Simulation summary

We ran r2SCAN-L on Zr4Si2CN in P-3m1, trigonal and found that its density of states within about 0.2 eV of the Fermi energy is 0.397 states/eV per atom.

When ScRh2Si2 in I4/mmm (on the lattice of ScCu2Si2) is calculated with SCAN, the density of states within about 0.2 eV of the Fermi energy is 0.357 states/eV per atom.

We ran vdW-DF3-opt2 on LaMo2Sn2C in P4/mmm and found that its density of states within about 0.2 eV of the Fermi energy is 0.662 states/eV per atom.

We ran HSE06 on Ta3Nb4 in I4/mmm, tetragonal ((001) in-plane biaxial strain of -2.4%) and found that its density of states within about 0.2 eV of the Fermi energy is 1.128 states/eV per atom, its elastic strain energy is 15.48 meV/atom and its average in-plane stress (tensile positive) is -6.243 GPa.

We ran PBEsol on NiAu2Zn in P4mm, tetragonal and found that its density of states within about 0.2 eV of the Fermi energy is 0.425 states/eV per atom, its ⟨vF⟩ is 6.896 10⁵ m/s, its GH is 24.87 GPa, its E_Hill is 71.10 GPa, its elastic constant C11 is 190.0 GPa and its elastic constant C12 is 158.5 GPa.

When BaLa2Se3 in P-3m1, trigonal is calculated with HSE06, the density of states within about 0.2 eV of the Fermi energy is 0.311 states/eV per atom.

When AuCu2Zn in I-4m2, tetragonal is calculated with BLYP, the density of states within about 0.2 eV of the Fermi energy is 0.285 states/eV per atom and the ⟨vF⟩ is 11.54 10⁵ m/s.

When Ti3Mo3Ge2Si in P-62m, hexagonal (-2% strain applied along the [0001] axis) is calculated with LAK, the density of states within about 0.2 eV of the Fermi energy is 0.686 states/eV per atom, the elastic strain energy is 4.325 meV/atom and the uniaxial stress σ (positive in tension) is -4.305 GPa.

We ran SCAN on InPtPd2 in P4/mmm, tetragonal and found that its density of states within about 0.2 eV of the Fermi energy is 0.736 states/eV per atom and its ⟨vF⟩ is 3.906 10⁵ m/s.

We ran HSE06 on Sc3GeTe2 in P-3m1, trigonal and found that its density of states within about 0.2 eV of the Fermi energy is 0.344 states/eV per atom.

We ran HSE06 on Sc2TiN3 in Immm, orthorhombic (lattice fixed to that of Sc2ZrN3) and found that its density of states within about 0.2 eV of the Fermi energy is 0.216 states/eV per atom.

When TiCoAgCu in P4mm, tetragonal (at 2 GPa) is calculated with r²SCAN, the density of states within about 0.2 eV of the Fermi energy is 0.853 states/eV per atom, the ⟨vF⟩ is 2.420 10⁵ m/s, the Drude ħω_p (rms average over x, y and z) is 3.773 eV, the bare in-plane plasma frequency ωp,ab is 3.942 eV, the Drude plasma energy ħω_p along the c axis is 3.412 eV and the direction-averaged ρλ is 10.91 10⁻¹⁶ Ω m².

We ran HSE06 on WNb2Rh3 in P4/mmm, tetragonal and found that its density of states within about 0.2 eV of the Fermi energy is 0.610 states/eV per atom.

When Hf3TiRh2 in P4mm, tetragonal ((001) in-plane biaxial strain of -2.25%) is calculated with SCAN, the density of states within about 0.2 eV of the Fermi energy is 0.523 states/eV per atom, the elastic strain energy is 12.11 meV/atom and the average in-plane stress (tensile positive) is -5.426 GPa.

When Ta4CN in P-3m1 is calculated with PBEsol, the density of states within about 0.2 eV of the Fermi energy is 0.352 states/eV per atom, the GH is 140.6 GPa, the E_Hill is 361.5 GPa, the elastic constant C11 is 481.2 GPa, the elastic constant C12 is 167.9 GPa and the elastic constant C13 is 185.8 GPa.

We ran LDA on YV2Sn2 in I4/mmm (on the lattice of YV2Ge2) and found that its density of states within about 0.2 eV of the Fermi energy is 0.437 states/eV per atom.

When Cu2Ag in Fd-3m, cubic (lattice fixed to that of Cu2In) is calculated with rMS-RPBEl, the density of states within about 0.2 eV of the Fermi energy is 0.334 states/eV per atom.

When CuMgPtSb in F-43m, cubic is calculated with HSE06, the density of states within about 0.2 eV of the Fermi energy is 0.159 states/eV per atom and the ⟨vF⟩ is 7.990 10⁵ m/s.

We ran r²SCAN on Ba2PdLi in R3m (on the lattice of Ba2NiLi) and found that its density of states within about 0.2 eV of the Fermi energy is 0.953 states/eV per atom and its ⟨vF⟩ is 2.874 10⁵ m/s.

When BaTiAs2 in P63/mmc (+3.6% biaxial strain in the (0001) plane, other dimensions held) is calculated with r²SCAN, the density of states within about 0.2 eV of the Fermi energy is 0.265 states/eV per atom, the elastic strain energy is 26.55 meV/atom and the average in-plane stress (tensile positive) is 4.445 GPa.

When SrMn2As2 in P-3m1, trigonal (lattice fixed to that of SrMn2P2) is calculated with HSE06 (remark: doubtful: it relaxed to a cell whose proportions differ from the given one's by over 8%), the density of states within about 0.2 eV of the Fermi energy is 0.057 states/eV per atom, the spin polarisation near the Fermi level is -30.07 % and the maximum local spin moment is 4.540 μB. In the lab, unstrained SrMn2As2 (trigonal CaAl2Si2-type, P-3m1) shows an ordered moment of 3.6 μB (for Mn, neutron diffraction).

We ran r²SCAN on NbIr in P4/mmm, tetragonal and found that its density of states within about 0.2 eV of the Fermi energy is 0.765 states/eV per atom and its ⟨vF⟩ is 6.482 10⁵ m/s.

When Pt3Ni2Au in P4/mmm (at 5 GPa) is calculated with r²SCAN, the density of states within about 0.2 eV of the Fermi energy is 0.822 states/eV per atom, the spin polarisation near the Fermi level is -58.39 % and the maximum local spin moment is 1.004 μB.

When Zr3Zn in Pm-3n, cubic is calculated with TPSS, the density of states within about 0.2 eV of the Fermi energy is 0.886 states/eV per atom.

We ran HSE06 on MgSn2 in C2/c, monoclinic (lattice fixed to that of MgIn2) and found that its density of states within about 0.2 eV of the Fermi energy is 0.369 states/eV per atom.

When ScZrSnC in P-3m1 is calculated with WC, the density of states within about 0.2 eV of the Fermi energy is 0.450 states/eV per atom.

When YScCSe in P-3m1, trigonal is calculated with vdW-DF, the density of states within about 0.2 eV of the Fermi energy is 0.053 states/eV per atom.

When Al4N2PAs in P3m1, trigonal is calculated with PBEsol, the density of states within about 0.2 eV of the Fermi energy is 0.083 states/eV per atom.

When Mo2N in P-31m is calculated with r²SCAN, the density of states within about 0.2 eV of the Fermi energy is 0.629 states/eV per atom.

We ran HSE03 on CoPt8 in I4/mmm and found that its density of states within about 0.2 eV of the Fermi energy is 0.690 states/eV per atom, its spin polarisation near the Fermi level is 1.05 % and its maximum local spin moment is 2.524 μB.

When Ca2Rh3P in R-3m, rhombohedral is calculated with BLYP, the density of states within about 0.2 eV of the Fermi energy is 0.541 states/eV per atom.

We ran HSE06 on L21 NbCo2Al ([001], [110] shear strain component = +4.5%) and found that its density of states within about 0.2 eV of the Fermi energy is 0.234 states/eV per atom, its spin polarisation near the Fermi level is 8.96 %, its maximum local spin moment is 1.449 μB, its elastic strain energy is 11.59 meV/atom and its τ is 6.347 GPa. Experiment gives unstrained NbCo2Al (Fm-3m) an ordered moment of 0.67 μB (for Co).